Simulation summary

LiMoO2 [#227] was studied in r2SCAN+U+rVV10, where its magnetic moment equals 0.00 Bohr magnetons per atom.
HgPtF4 [#140] was studied in r2SCAN meta-GGA, where its magnetic moment equals 0.00 Bohr magnetons per atom.
Cs3AgGe4 [#59] was studied in r2SCAN+rVV10, where its magnetic moment equals 0.00 Bohr magnetons per atom.
Within r2SCANh, NaInS2 [#166] is found to have a magnetic moment of 0.00 Bohr magnetons per atom.
Cu2SnTe3 [#9] was studied in HSE06 hybrid DFT, where its magnetic moment equals 0.00 Bohr magnetons per atom.
Within r2SCAN+rVV10, K3AuHg2Pb2 [C2/m] is found to have a magnetic moment of 0.00 Bohr magnetons per atom.
Within r2SCAN+rVV10, ordered Hg0.5Cd0.5S [#156] is found to have a magnetic moment of 0.00 Bohr magnetons per atom.
Within r2SCAN meta-GGA, inverse Heusler Fe2NiGa is found to have a magnetic moment of 1.33 Bohr magnetons per atom. When it is measured, the saturation moment per atom is 1.222 μB (inverse Heusler, Hg2CuTi type, SQUID magnetometry).
Within r2SCAN meta-GGA, NiMnVO4 [Imma] is found to have a magnetic moment of 0.57 Bohr magnetons per atom.
Within r2SCAN meta-GGA, FePO4 [#70] is found to have a magnetic moment of 0.00 Bohr magnetons per atom.
Within r2SCAN meta-GGA, K2CrI4 [#139] is found to have a magnetic moment of 0.00 Bohr magnetons per atom.
PaUTiO6 [#2] was studied in r2SCAN meta-GGA, where its magnetic moment equals 0.33 Bohr magnetons per atom.
BaCaPt [Pnma] was studied in r2SCAN meta-GGA, where its magnetic moment equals 0.00 Bohr magnetons per atom.
fluorite UO2 was studied in r2SCAN+U, where its magnetic moment equals 0.00 Bohr magnetons per atom.
Within r2SCAN meta-GGA, Cu2Be3S4 [#115] is found to have a magnetic moment of 0.00 Bohr magnetons per atom.
TiH3 [Pm-3n] was studied in r2SCAN meta-GGA, where its magnetic moment equals 0.00 Bohr magnetons per atom.